Task: estimate the DFT-LDA result for AlGaNP (space group P3m1).
Answer: B0 122 GPa

Task: estimate the DFT-LDA result for RbCdCl3 (space group P63mc).
Answer: conduction-band effective mass 0.35 m_e

Task: estimate the MACE-MPA-0 (machine-learned potential) result for Ga4AlN5 (space group C2/m) (remark: without LO-TO splitting).
Answer: highest-frequency Γ mode without LO–TO splitting 626 cm⁻¹

Task: estimate the DFT (PBEsol) result for Hg3Cu (space group P6_3/mmc).
Answer: V/N 19.2 Å3/atom

Q: What does DFT (r2SCAN) give for MgSO4 (space group Cmcm) (-2.25% uniaxial deformation along [010])?
A: The directional harmonic mean hole mass ⟨1/mh*⟩⁻¹ is 2.056 m_e, the strain energy per atom is 2.595 meV/atom and the σ_uniaxial (tensile > 0) is -2.945 GPa.

Q: What does DFT (PBE) give for WVO5 (space group Pmn2_1) (remark: doubtful)?
A: The highest spin magnetic moment among all atomic sites is 0.537 μB.

Task: estimate the DFT (PBEsol) result for MgZnAl4O8 (space group F-43m).
Answer: formation energy per atom -2.85 eV/atom

Task: estimate the DFT (r2SCAN) result for NbScH2 (space group Pmmm) ((100) biaxial strain, ε = +3.6%).
Answer: D(E) averaged from about 0.2 eV below to about 0.2 eV above EF 0.387 states/eV per atom

Q: What does DFT (PBE) give for CuPt-ordered Ga0.5Al0.5As (-1.5% uniaxial deformation along [0001])?
A: The mean transverse strain ε_trans is 0.298 %.

Task: estimate the MACE-MPA-0 (machine-learned potential) result for RuMoN (space group P4/nmm) (remark: doubtful: it relaxed to a cell whose proportions differ from the given one's by over 8%).
Answer: formation energy per atom 0.32 eV/atom

Q: What does GFN1-xTB (tight binding) give for CoRu7 (space group Amm2)?
A: The V/N is 13.6 Å3/atom.

Task: estimate the GFN1-xTB (tight binding) result for ordered Si0.5Ge0.5 (space group P6_3mc) (-4.5% biaxial strain parallel to (0001), zero out-of-plane strain).
Answer: strain energy per atom 64.20 meV/atom and average of the two in-plane principal stresses (tension taken as positive) -11.02 GPa

Task: estimate the hybrid DFT (HSE06) result for CuAu-ordered Ga0.5In0.5Sb (at p = 1.5 GPa).
Answer: calculated electronic band gap 0.51 eV
As measured, Ga0.5In0.5Sb (alloy, F-43m) at ambient pressure has a band gap of 0.43 eV.

Q: What does PET-MAD-S 1.6 (machine-learned potential) give for L10 TiGa (space group P4/mmm) (+2.4% biaxial strain in the (001) plane, other dimensions held) (remark: without LO-TO splitting)?
A: The highest-frequency Γ mode without LO–TO splitting is 253 cm⁻¹.

Q: What does DFT (PBEsol) give for KCaCO3F (space group P-6m2) (remark: without LO-TO splitting)?
A: The highest-frequency Γ mode without LO–TO splitting is 1462 cm⁻¹.

Task: estimate the HSE06@PBE result for elpasolite Cs2KInF6 (space group Fm-3m) (+1.5% shear strain between [110] and [001]).
Answer: calculated lowest direct band-gap energy E_dir 7.686 eV

Task: estimate the SevenNet-0 (machine-learned potential) result for Rb3K3Cu2O2 (space group P-4m2).
Answer: lowest optical-branch frequency at the BZ center (negative for an imaginary mode) 26.77 cm⁻¹

Q: What does PET-OMat-S (machine-learned potential) give for Sc2HfNbAg4 (space group Pmm2)?
A: The V/N is 19.3 Å3/atom.

Q: What does DFT (PBEsol) give for Al4In3P3As4 (space group R3m) (at p = 3 GPa)?
A: The conduction-band effective mass is 0.35 m_e.

Task: estimate the DFT (PBE) result for ScCo3B2 (space group P6/mmm) (-1.5% biaxial strain in the (11-20) plane).
Answer: D(E) averaged from about 0.2 eV below to about 0.2 eV above EF 0.528 states/eV per atom, strain energy per atom 6.601 meV/atom and average of the two in-plane principal stresses (tension taken as positive) -7.019 GPa

Task: estimate the DFT (PBEsol) result for L10 PdFe.
Answer: D(E) averaged from about 0.2 eV below to about 0.2 eV above EF 0.626 states/eV per atom, DOS spin polarization near EF -57.01 %, G_VRH 91.73 GPa, Young's modulus E in the Hill approximation 238.1 GPa, highest spin magnetic moment among all atomic sites 2.904 μB and relative energy E_rel vs. the CuPt-type polymorph -77.28 meV/atom
Experiment gives PdFe (P4/mmm) an ordered moment of 3.01 μB (for Fe, extrapolated from room temperature to 0 K, by neutron diffraction).

Task: estimate the SevenNet-l3i5 (machine-learned potential) result for Al2LuScO6 (space group P2_1/c).
Answer: lowest optical-branch frequency at the BZ center (negative for an imaginary mode) -99.52 cm⁻¹

Q: What does PW91 give for Ta2ScLuO8 (space group Cm)?
A: The conduction-band effective mass is 0.98 m_e.

Q: What does PBE0@PBE give for InAlN2 (space group I-42d)?
A: The calculated lowest direct band-gap energy E_dir is 2.972 eV.
Measurements on Al0.5In0.5N (alloy, wurtzite, P63mc) find an optical gap of 2.56 eV (film, sputtered on sapphire, degenerate n-type 10^20-10^21 cm-3, Burstein-Moss shifted).